First-principles data

formula  symmetry  system  functional  remark  maximum zone-center phonon frequency (no LO-TO splitting) [cm⁻¹]  expt.
In2Pb  C2/m  -  DFT-PBEsol  without LO-TO splitting  99  -
rhombohedral CaHgBr2  R-3m, #166  -  PET-OMAD-S (machine-learned potential)  without LO-TO splitting  236  -
trigonal Sc2HfIr2  P-3m1, #164  +2.25% uniaxial strain along [11-20], other dimensions held  DFT-HSE06  without LO-TO splitting  254  -
tetragonal BaO2  -  -  DFT (LDA)  without LO-TO splitting  939  highest zone-centre phonon = 843 cm⁻¹ (powder, Raman)
cubic CaWF6  Fm-3m, #225  -  DFT (LDA)  without LO-TO splitting  705  -
c-TiS2  -  -2.25% biaxial strain in the (110) plane  DFT (LDA)  without LO-TO splitting  406  -
tetragonal W8Pd  I4/mmm, #139  -  DFT-r2SCAN  without LO-TO splitting  208  -
HfZrCN  P4/mmm  -  DFT-r2SCAN  without LO-TO splitting  547  -
rhombohedral Cd2Mg4S5Se  R3m, #160  -  PET-OMAD-S (machine-learned potential)  without LO-TO splitting  384  -
rhombohedral GeSbTe3  R-3, #148  -  r²SCAN+D3(BJ)  without LO-TO splitting  290  -
trigonal HfSnSe2Te2  P-3m1, #164  -3.6% uniaxial strain along [0001], other dimensions held  rVV10  without LO-TO splitting  224  -
rhombohedral In5N4P  R3m, #160  -0.75% uniaxial strain along [0001]  DFT-r2SCAN  without LO-TO splitting  572  -